With RPBE, we obtain for Mg1 Ni3 Sb3 Zn1 Zr1 [Cm] (compare: mixture) a band gap in RPBE of 0.00 eV.

With r²SCAN, we obtain for the MgCu4Sn-type NdMgNi4 (1 0 0) surface a surface energy of 1.65 J/m2.

Calculations on Ir2TaGa [I4/mmm] with r²SCAN yield a bulk modulus of 278 GPa.

Calculations on Be1 Cd1 S4 Zn2 [I-42m] with r²SCAN+rVV10 yield a density of 4.13 g/cm³, an energy above competing phases of 16 meV/atom and a cohesive energy of 3.59 eV/atom.

With r²SCAN+rVV10, we obtain for Cr2 K1 Te4 [R-3m] a shear modulus of 14 GPa and a Young's modulus of 36 GPa.

Calculations on Re2BC [P-3m1] (rich: C) with PBEsol yield a surface energy of the lowest termination of the easiest face at the C-rich limit of 3.74 J/m² and a work function of the lowest termination of the easiest face at the C-rich limit of 5.25 eV.

Calculations on Ga9 Na7 S16 [P1] with r²SCAN+rVV10 yield a volume of 21.4 Å³/atom.

With r²SCAN+rVV10, we obtain for the (11-22) surface of Ba2Pd9Hg [P-6m2] a surface energy of 1.35 J/m2.

With r²SCAN, we obtain for the Cl5 Cs3 Zn1 (1 0 0) surface [I4/mcm] a surface energy of 0.15 J/m2.

Calculations on Sr4CaO5 [P63/mmc] with r²SCAN yield a formation energy of -2.98 eV/atom.

Calculations on the Ge1 Si1 Zr6 (1 5 0) surface [P-4] with r²SCAN yield a work function of 3.53 eV.

With r²SCAN, we obtain for Rh3 Sb4 Th3 [I-43d] a bulk modulus of 111 GPa.

Calculations on Hf2N2Te [C2/c] with r²SCAN yield a formation energy of -1.65 eV/atom.

With r²SCAN, we obtain for Ca3Sc2Ge3O12 [Ia-3d] a net magnetic moment of 0.00 μB/atom.

With r²SCAN, we obtain for the O6 Pt2 Th1 (10-11) surface [P-31m] an ionization energy of 5.40 eV.

With r²SCAN, we obtain for the (001) surface of HfGa [Cmcm] a surface energy of 2.09 J/m2.

With r²SCAN, we obtain for a neutral O vacancy in Zn3Ga3O8 [R-3m] a change of the net moment by a vacancy of -2.03 μB.

With HSE06, we obtain for Ag1 F18 Nb3 [R-3] a computed band gap of 2.92 eV.

With r²SCAN+rVV10, we obtain for a (1 1 0)-oriented surface of omeiite (OsAs2) a surface energy of 1.93 J/m2.

With r²SCAN+rVV10, we obtain for Al1 As1 Ca1 [P4/nmm] a net magnetic moment of 0.00 μB/atom.

With r²SCAN, we obtain for Al1 Ni6 Zn1 [Fm-3m] a net magnetic moment of 0.29 μB/atom.

Calculations on bismuth(III) sulfide [R-3m] with r²SCAN+rVV10 yield a bulk modulus of 35 GPa. Experiment gives Bi2S3 (Pnma) a bulk modulus of 38.9 GPa (powder, pressure-volume equation of state).

With r²SCAN, we obtain for the (331) surface of Rh2ZnGe [Fm-3m] a surface energy of 1.41 J/m2.

Calculations on scandium trifluoride [Pnma] with r²SCAN yield a mean surface energy of the equilibrium shape of 0.52 J/m², a share of the equilibrium shape on its main form of face of 46 %, a flatness of the equilibrium shape of 2.15, an elongation of the equilibrium shape of 1.12, a sphericity of the equilibrium shape of 0.82 and a formation energy of a 5 nm particle of -4.173 eV per atom.

With r²SCAN, we obtain for the cristobalite-type phosphorus oxynitride (1 0 0) surface [I212121] a surface energy of 1.26 J/m2.

Calculations on the Co1 Zn3 (1 1 6) surface [I4/mmm] with r²SCAN+rVV10 yield a work function of 4.48 eV.

With r²SCAN, we obtain for Na3YIn2S6 [C2/m] a volume of 21.6 Å³/atom.

Calculations on the Cd1 Li2 Se4 Sn1 (1 0 3) surface [I-42m] with r²SCAN+rVV10 yield a surface energy of 0.60 J/m2.

Calculations on In2Se2S [R3m] with r²SCAN+rVV10 yield a volume of 26.3 Å³/atom.

Calculations on HfSn2O6 [P42/mnm] with DD-r²SCANH with spin-orbit coupling yield a computed band gap of 5.27 eV.

With r²SCAN, we obtain for the Ge1 Si3 Zr2 (0 0 1) surface [Pmma] (slab: large) an adsorption energy of H by r2SCAN of -0.15 eV, an adsorption energy of CO by r2SCAN of -0.83 eV and an adsorption energy of H less that of CO by r2SCAN of 0.68 eV.

Calculations on Rh5 Y1 [P6/mmm] with r²SCAN yield a net magnetic moment of 0.00 μB/atom.